According to rVV10, USi2 (I41/amd, No. 141) has a lattice constant a of 3.932 Å and a lattice constant c of 14.267 Å. In experiments on it, a = 3.98 Å (X-ray diffraction). According to HSE06, BaMn2As2 (I4/mmm, No. 139) has a lattice constant a of 4.219 Å and a lattice constant c of 13.568 Å. In experiments on BaMn2As2 (I4/mmm), a = 4.169, c = 13.473 Å (tetragonal ThCr2Si2-type, single crystal, 293 K, single-crystal x-ray diffraction). According to HSEsol, LuCoC2 (Amm2) has a lattice constant a of 3.382 Å, a lattice constant b of 4.397 Å and a lattice constant c of 5.916 Å. In experiments on LuCoC2 (Amm2), a = 3.421, b = 4.488, c = 5.989 Å (295 K, powder X-ray diffraction, on the paper's own axes). According to MS2, TaNi3 (P21/m, No. 11) has a lattice constant a of 4.482 Å, a lattice constant b of 5.053 Å, a lattice constant c of 8.523 Å and a cell angle β of 100.92 degrees. In experiments on it, a = 4.532, b = 5.125, c = 8.632 Å (quoted cell, on the paper's own axes).